compound  symmetry  case  lab value  functional  remark  result
MnNi2Cl6  C2/m  -  -  vdW-DF-cx  -  maximum local spin moment 4.584 μ_B
ordered PbS0.75Se0.25 (11-20)  R-3m  10.7 Å thick layer  -  PBE  -  electron affinity 4.2 eV
SnGeBi4S8  C2/m  two-dimensional crystal, 2 monolayers  -  HSE06  -  theoretical VBM–CBM gap 1.1 eV
c-silicon  -  -  volume 20.02 Å³/atom (298 K, diffraction)  revPBE  -  mean atomic volume 21 A^3/atom
hafnium (Hf)  P6/mmm  (0001) surface plane, 13.1 Å thick layer  -  LDA  -  surface energy 1.9 J/m^2
NiAuSn2 (11-20)  P-3m1  8.3 Å thick layer  -  PBE  -  surface energy 0.9 J/m^2
NiAs-type AlAs  P63/mmc  (11-20) surface, 9.4 Å film  -  PBE  doubtful: it includes the strain energy of another functional's geometry  surface energy 0.7 J/m^2
HfTiGe2Si2  F222  -  -  LDA  doubtful: it includes the strain energy of another functional's geometry  formation energy -0.5 eV/atom